Calculated properties

| compound | symmetry | system | theory | remark | result | experiment |
|---|---|---|---|---|---|---|
| Ni2Fe | P2/m | +1.8% shear strain between [010] and [001] | PBEsol | - | mean nearest-neighbor separation 2.439 Å; shortest Ni–X distance (X in the first shell) 2.438 Å; maximum first-shell bond length around nickel 2.507 Å | - |
| Pt5S2Se4Te4 | P3m1 | - | r²SCAN+D3(BJ) | - | cell length a 3.832 Å; theoretical density 9.493 g/cm^3; mean nearest-neighbor separation 2.561 Å | - |
| AgCu<sub>2</sub>AsTe<sub>3</sub>S | Cm, No. 8 | - | r²SCAN | - | theoretical density 5.865 g/cm^3; mean nearest-neighbor separation 2.419 Å; cell length a 8.504 Å; b lattice parameter 8.495 Å; cell length c 7.019 Å; β (conventional cell) 126.0 deg | - |
| LiH$_{3}$O$_{2}$ | #12 | - | r²SCAN-L | - | hole conductivity effective mass (directional harmonic mean) 3.498 m_0 | - |
| ZnGeO$_{3}$ | #167 | - | HSE06+BSE | - | index of refraction at 589 nm (excitons included) 2.082 | - |
| NbV5 | Cmmm | - | HSE12s | doubtful: it relaxed to a cell whose proportions differ from the given one's by over 8% | density of states within about 0.2 eV of the Fermi energy 1.128 states/eV per atom | - |
| Ni$_{2}$Pt$_{2}$Co$_{3}$Fe$_{3}$ | #99 | - | MACE-MPA-0 (machine-learned potential) | - | Voigt–Reuss–Hill shear modulus 74.48 GPa; Hill-averaged Young's modulus 199.3 GPa; C$_{11}$ 264.1 GPa; C$_{12}$ 155.0 GPa; C$_{13}$ 191.2 GPa; C$_{33}$ 240.6 GPa | - |
| cubic CsPbCl3 | Pm-3m | +1% biaxial strain in the (001) plane | AM05 | - | cell volume per atom 37.0 A^3/atom | unstrained CsPbCl3 (Pm-3m): volume 35.22 Å³/atom (diffraction) |
| PdPt$_{2}$Fe$_{2}$Mn | #123 | on the lattice of MnFe2Pt2Ni | r²SCAN | - | mean nearest-neighbor separation 2.624 Å; average of the 12 shortest interatomic distances from the Pd site 2.661 Å | - |
| C$_{16}$H$_{11}$ClO | #1 | +0.75% uniaxial strain along [010] | PET-OMat-S+D3(BJ) (machine-learned potential) | - | E$_{strained}$ − E$_{unstrained}$ 0.070 meV per atom; σ (uniaxial, tension positive) 0.117 GPa | - |
| Pd$_{6}$MnCr | #123 | - | TPSS | - | magnetic moment per atom 0.89 μB/atom | - |
| CuP2MoSe6 | C2/c | - | optPBE-vdW | doubtful: it includes the strain energy of another functional's geometry | ΔE$_{f}$ -0.09 eV atom⁻¹ | - |
| C$_{10}$H$_{6}$F$_{6}$N$_{2}$O$_{2}$ | #2 | - | rVV10 | doubtful | hole conductivity effective mass (directional harmonic mean) 6.645 m_0 | - |
| AlB2-type MnB$_{2}$ | #191 | +2.25% shear strain between [1-100] and [0001] | PBEsol | doubtful: the result may have an error that comes from the set-up or the analysis | highest spin moment of any atom 2.122 Bohr magnetons | unstrained MnB2 (P6/mmm): ordered moment 2.6 μB (for Mn, 77 K) |
| Tl$_{3}$AuTi$_{4}$ | #123 | - | r²SCAN | - | theoretical density 10.99 g/cm^3; mean nearest-neighbor separation 2.945 Å; cell length a 3.034 Å; cell length c 16.43 Å; average of the 12 shortest interatomic distances from the Tl site 3.024 Å | - |
| Ni$_{2}$CoRuSi$_{8}$ | #166 | - | PBEsol | - | calculated energy band gap 0.00 eV | - |